Computed values

NiCo3Si8 (Pmmm) by PBE -> length of lattice vector a 3.794 Å, unit cell dimension b 5.382 Å, unit-cell edge length c 7.577 Å, density 4.938 g/cm^3, mean nearest-neighbour distance 2.313 Å, shortest Co–neighbor distance in the first coordination shell 2.305 Å
BSb (P63/mmc), at 3 GPa by rev-vdW-DF2 -> length of lattice vector a 3.711 Å, unit-cell edge length c 6.936 Å, density 5.323 g/cm^3, mean nearest-neighbour distance 2.142 Å, average of the 3 shortest interatomic distances from the Sb site 2.142 Å
Zn3CdS4 (P3m1) by PBE -> length of lattice vector a 3.920 Å, unit-cell edge length c 12.96 Å, density 4.206 g/cm^3, mean nearest-neighbour distance 2.378 Å, shortest Zn–neighbor distance in the first coordination shell 2.349 Å, longest Zn bond length in the first coordination shell 2.388 Å
Pt3LaB (P6/mmm), -0.8% biaxial strain in the (0001) plane by r2SCAN -> length of lattice vector a 5.408 Å, unit-cell edge length c 6.915 Å, density 13.94 g/cm^3, mean nearest-neighbour distance 2.423 Å, shortest Pt–neighbor distance in the first coordination shell 2.228 Å, longest Pt bond length in the first coordination shell 2.228 Å
Nd2O2Se (P-3m1), +2% biaxial strain in the (0001) plane by PBE -> length of lattice vector a 4.073 Å, unit-cell edge length c 6.920 Å, density 6.673 g/cm^3, mean nearest-neighbour distance 2.462 Å, shortest O–neighbor distance in the first coordination shell 2.304 Å, longest O bond length in the first coordination shell 2.426 Å [experiment: unstrained Nd2O2Se (P-3m1): a = 3.975, c = 6.985 Å (diffraction)]
Ni2Mo2W (C2/m), -2% uniaxial strain along [100] by PBE -> length of lattice vector a 8.629 Å, unit cell dimension b 2.643 Å, unit-cell edge length c 6.696 Å, density 11.84 g/cm^3, mean nearest-neighbour distance 2.569 Å, shortest Mo–neighbor distance in the first coordination shell 2.554 Å
GaIn2PAs2 (P3m1) by PBE -> length of lattice vector a 4.216 Å, unit-cell edge length c 20.73 Å, density 4.996 g/cm^3, mean nearest-neighbour distance 2.545 Å
Sn7Ni2Ca6 (C2/m) by PBE -> length of lattice vector a 14.21 Å, unit cell dimension b 4.610 Å, unit-cell edge length c 12.16 Å, lattice angle β of the conventional cell 93.60 deg
Ni3CoSi4 (Pm) by PBEsol -> length of lattice vector a 5.159 Å, unit cell dimension b 3.221 Å, unit-cell edge length c 5.640 Å, density 6.155 g/cm^3, mean nearest-neighbour distance 2.257 Å, lattice angle β of the conventional cell 90.15 deg
anduoite (RuAs2) by PBE -> length of lattice vector a 5.492 Å, unit cell dimension b 6.248 Å, unit-cell edge length c 3.013 Å, density 8.059 g/cm^3, mean nearest-neighbour distance 2.468 Å [experiment: a = 5.41, b = 6.17 Å (on the paper's own axes), density = 8.25 g/cm³ (anduoite (marcasite type))]
WNbAsP3 (Cm), at 16 GPa by PBEsol -> length of lattice vector a 8.618 Å, unit cell dimension b 3.106 Å, unit-cell edge length c 7.388 Å, density 8.569 g/cm^3, mean nearest-neighbour distance 2.379 Å, shortest W–neighbor distance in the first coordination shell 2.423 Å
bcc Cu by LDA -> length of lattice vector a 2.804 Å, density 9.568 g/cm^3, mean nearest-neighbour distance 2.429 Å, shortest Cu–X distance (X any atom) 2.429 Å [experiment: Cu (cubic, Fm-3m): density = 8.96 g/cm³ (298 K)]
W4Se5S3 (Cm), -3.6% biaxial strain in the (100) plane by PBE+D3(BJ) -> length of lattice vector a 26.07 Å, unit cell dimension b 3.115 Å, unit-cell edge length c 5.386 Å, density 9.496 g/cm^3, mean nearest-neighbour distance 2.439 Å, shortest W–neighbor distance in the first coordination shell 2.381 Å
anatase HfO2 by PBEsol -> length of lattice vector a 3.973 Å, unit-cell edge length c 10.46 Å, density 8.467 g/cm^3, mean nearest-neighbour distance 2.048 Å, shortest Hf–X distance (X any atom) 2.048 Å [experiment: HfO2 (phase not stated): density = 10.01 g/cm³]
GeSb2Se2Te2 (I-4m2) by r2SCAN -> length of lattice vector a 5.873 Å, unit-cell edge length c 11.97 Å, density 5.864 g/cm^3, mean nearest-neighbour distance 2.916 Å
NbSeTe (P3m1), -2.4% biaxial strain in the (0001) plane by PBE+D3(BJ) -> length of lattice vector a 3.438 Å, unit-cell edge length c 26.02 Å, density 7.469 g/cm^3, mean nearest-neighbour distance 2.662 Å, shortest Se–neighbor distance in the first coordination shell 2.582 Å, longest Se bond length in the first coordination shell 2.604 Å
Ge8SSe7 (Pm), +1.2% uniaxial strain along [010] by rev-vdW-DF2 -> length of lattice vector a 8.623 Å, unit cell dimension b 3.918 Å, unit-cell edge length c 11.04 Å, density 5.191 g/cm^3, mean nearest-neighbour distance 2.558 Å, shortest Se–neighbor distance in the first coordination shell 2.573 Å
cubic BiBaO3 (Fm-3m) by PBEsol -> length of lattice vector a 8.730 Å, density 7.873 g/cm^3, mean nearest-neighbour distance 2.331 Å, shortest Bi–X distance (X any atom) 2.129 Å [experiment: a = 8.776 Å (diffraction); BiBaO3 (orthorhombic): density = 7.88 g/cm³]
AuNa3H4O4 (Cm) by PBEsol -> length of lattice vector a 10.99 Å, unit cell dimension b 6.584 Å, unit-cell edge length c 3.562 Å, density 4.536 g/cm^3, mean nearest-neighbour distance 1.424 Å, lattice angle β of the conventional cell 108.5 deg
CrTiN2 (R-3m) by PBEsol -> length of lattice vector a 2.979 Å, unit-cell edge length c 13.82 Å, density 5.995 g/cm^3, mean nearest-neighbour distance 2.060 Å, shortest N–neighbor distance in the first coordination shell 2.050 Å, longest N bond length in the first coordination shell 2.091 Å
FeSbS2Te2 (P-6m2) by PBEsol -> length of lattice vector a 3.228 Å, unit-cell edge length c 14.27 Å, density 6.409 g/cm^3, mean nearest-neighbour distance 2.753 Å
TiSnC2 (R-3m) by PBEsol -> length of lattice vector a 3.211 Å, unit-cell edge length c 15.54 Å, density 6.842 g/cm^3, mean nearest-neighbour distance 2.237 Å, shortest C–neighbor distance in the first coordination shell 2.211 Å, longest C bond length in the first coordination shell 2.314 Å
Ni2Co2RuSi10 (R-3m), +1% biaxial strain in the (0001) plane by PBEsol -> length of lattice vector a 3.810 Å, unit-cell edge length c 47.44 Å, density 5.155 g/cm^3, mean nearest-neighbour distance 2.301 Å, shortest Co–neighbor distance in the first coordination shell 2.240 Å, longest Co bond length in the first coordination shell 2.349 Å
AlB2N3 (Cmc21), -0.8% biaxial strain in the (010) plane by r2SCAN -> length of lattice vector a 2.701 Å, unit cell dimension b 14.66 Å, unit-cell edge length c 4.327 Å, density 3.511 g/cm^3, mean nearest-neighbour distance 1.608 Å, shortest B–neighbor distance in the first coordination shell 1.561 Å